Calculated properties

Q: What does DFT-LDA give for cubic sodium calcium antimonide (NaCaSb) (F4̄3m, No. 216)?
A: The V/N is 31 Å³/atom.

Task: estimate the DFT (PBEsol) result for La3Y3Bi3Te2Se (Cm) (at 4 GPa).
Answer: V/N 29 Å³/atom

Task: estimate the GFN1-xTB (tight binding) result for trigonal Ge1 Si2 Sn1 (P3m1, No. 156) ((101̄0) in-plane biaxial strain of -3%).
Answer: V/N 24 Å³/atom

Q: What does DFT (PBEsol) give for rhombohedral indium aluminum phosphide (In₃Al₄P₇) (R3m, No. 160)?
A: The V/N is 22 Å³/atom.

Q: What does DFT (PBEsol) give for tetragonal Br1 I1 Na4 O1 (I4mm, No. 107)?
A: The V/N is 23 Å³/atom.

Q: What does r2SCAN meta-GGA give for BaCaLa2O5 (Immm)?
A: The V/N is 17 Å³/atom.

Task: estimate the r2SCAN meta-GGA result for monoclinic As1 Cd2 Sb3 Sn2 (C2, No. 5) (+3% [100] uniaxial strain).
Answer: V/N 34 Å³/atom

Task: estimate the r2SCAN meta-GGA result for tetragonal intermetallic PdNi₂Ga (P4/mmm, No. 123).
Answer: V/N 12 Å³/atom

Q: What does r2SCAN+D3(BJ) give for monoclinic strontium bismuth oxide (SrBi₂O₄) (C2/m, No. 12) ((100) in-plane biaxial strain of -1.5%)?
A: The V/N is 18 Å³/atom.

Task: estimate the r2SCAN+D3(BJ) result for ilmenite-type ZnSiO3 (R-3) (at 2.5 GPa).
Answer: V/N 9 Å³/atom
In the lab, ZnSiO3 (C2/c) at ambient pressure shows a volume of 11.05 Å³/atom (diffraction).

Q: What does r2SCAN meta-GGA give for tetragonal intermetallic TaPd (P4/nmm, No. 129) (+0.8% [100] uniaxial strain)?
A: The V/N is 16 Å³/atom.

Task: estimate the PBEsol+D3(BJ) result for HgTe (P3221).
Answer: V/N 28 Å³/atom
Experimentally, HgTe (F-43m) has a volume of 33.70 Å³/atom (diffraction).